DFT results

## AlCl₃ (C2/m, No. 12), +1% biaxial strain parallel to (001)
PBEsol+D3 results
cell volume per atom: 21.7 A^3/atom
measured: unstrained AlCl3 (C2/m): volume 22.09 Å³/atom (diffraction)

## tetragonal ZrO₂, +1% strain applied along the [100] axis
revPBE results
cell volume per atom: 11.8 A^3/atom
measured: unstrained ZrO2 (P42/nmc): volume 11.16 Å³/atom (diffraction)

## PtSi (P213)
DFT (PBEsol) results
cell volume per atom: 14.7 A^3/atom
measured: PtSi (Pnma): volume 14.95 Å³/atom (diffraction)

## Nb₂SiC (P4/mmm, No. 123), +2% biaxial strain parallel to (001)
DFT (PBEsol) results
cell volume per atom: 14.3 A^3/atom

## NbWTa2S3Te3Se2 (P3m1), -3% biaxial strain in the (0001) plane
rVV10 results
cell volume per atom: 22.2 A^3/atom

## AgCuNiSn (Pmm2, No. 25)
DFT (PBEsol) results
cell volume per atom: 14.8 A^3/atom

## BaSrHf₂O₆ (P4/mmm, No. 123), pressurized to 3 GPa
PET-OMat-S (machine-learned potential) results
cell volume per atom: 14.2 A^3/atom

## ordered InSe₀.₇₅S₀.₂₅ (P3m1, No. 156), -1% biaxial strain parallel to (0001)
PBE+D3(BJ) results
cell volume per atom: 27.9 A^3/atom

## Mn2FeNi (P4/mmm)
MACE-MPA-0 (machine-learned potential) results
cell volume per atom: 12.1 A^3/atom

## ordered In₀.₇₅Al₀.₂₅P (Cm, No. 8), -1.6% strain applied along the [001] axis
vdW-DF-cx results
cell volume per atom: 24.6 A^3/atom

## Rb₂Au₂Hf₂PN₃ (Fmm2, No. 42)
PET-OMAD-S (machine-learned potential) results
cell volume per atom: 24.6 A^3/atom

## InGa₂AlS₆ (R3, No. 146)
DFT (PBEsol) results
cell volume per atom: 19.0 A^3/atom